{"formula": "trigonal CdZnS2", "sg": "P3m1", "case": "[0001] axis strained uniaxially by -3.6%", "xc": "DFT (PBEsol)", "a [angstrom]": 3.985, "unit-cell parameter c [angstrom]": 6.296, "density [g/cm^3]": 4.639, "mean nearest-neighbour (NN) spacing [angstrom]": 2.361, "shortest Cd–neighbor distance in the first coordination shell [angstrom]": 2.471, "distance from cadmium to the furthest atom in its first coordination sphere [angstrom]": 2.490}
{"formula": "orthorhombic Tb2Co3Ga9", "sg": "Cmcm", "xc": "DFT (PBE)", "a [angstrom]": 12.76, "lattice parameter b [angstrom]": 7.403, "unit-cell parameter c [angstrom]": 9.449}
{"formula": "monoclinic Pb2GeSi5", "sg": "Cm", "case": "[010] axis strained uniaxially by -2%", "xc": "DFT (r2SCAN)", "a [angstrom]": 8.183, "lattice parameter b [angstrom]": 8.105, "unit-cell parameter c [angstrom]": 5.879, "density [g/cm^3]": 5.345, "mean nearest-neighbour (NN) spacing [angstrom]": 2.456, "shortest Si–neighbor distance in the first coordination shell [angstrom]": 2.396}
{"formula": "tetragonal Sr3Fe2O5Br2", "sg": "I4/mmm", "lab value": "a = 3.96, c = 25.425 Å (powder XRD)", "xc": "DFT (PBEsol)", "a [angstrom]": 3.881, "unit-cell parameter c [angstrom]": 25.88, "density [g/cm^3]": 5.233, "mean nearest-neighbour (NN) spacing [angstrom]": 2.284}
{"formula": "LiSb2", "sg": "Cmcm", "case": "+0.75% biaxial strain in the (100) plane", "xc": "DFT (PBEsol)", "a [angstrom]": 4.020, "lattice parameter b [angstrom]": 16.82, "unit-cell parameter c [angstrom]": 4.205, "density [g/cm^3]": 5.851, "mean nearest-neighbour (NN) spacing [angstrom]": 2.971, "shortest Li–neighbor distance in the first coordination shell [angstrom]": 2.913}
{"formula": "hexagonal Ni2AsSb", "sg": "P-6m2", "case": "under 8 GPa", "xc": "DFT (PBEsol)", "a [angstrom]": 3.699, "unit-cell parameter c [angstrom]": 4.942, "density [g/cm^3]": 8.905, "mean nearest-neighbour (NN) spacing [angstrom]": 2.415, "shortest Ni–neighbor distance in the first coordination shell [angstrom]": 2.363, "distance from nickel to the furthest atom in its first coordination sphere [angstrom]": 2.579}
{"formula": "tetragonal La2ScTiO6", "sg": "P4/mmm", "case": "under 4.5 GPa", "xc": "DFT (PBE)", "a [angstrom]": 5.630, "unit-cell parameter c [angstrom]": 3.987, "density [g/cm^3]": 6.132, "mean nearest-neighbour (NN) spacing [angstrom]": 2.133, "shortest O–neighbor distance in the first coordination shell [angstrom]": 1.943, "distance from oxygen to the furthest atom in its first coordination sphere [angstrom]": 2.037}
{"formula": "FeNiB2", "sg": "P21/m", "xc": "DFT (PBEsol)", "a [angstrom]": 3.921, "lattice parameter b [angstrom]": 3.017, "unit-cell parameter c [angstrom]": 5.193, "density [g/cm^3]": 7.364, "mean nearest-neighbour (NN) spacing [angstrom]": 1.944, "β (conventional cell) [deg]": 91.66}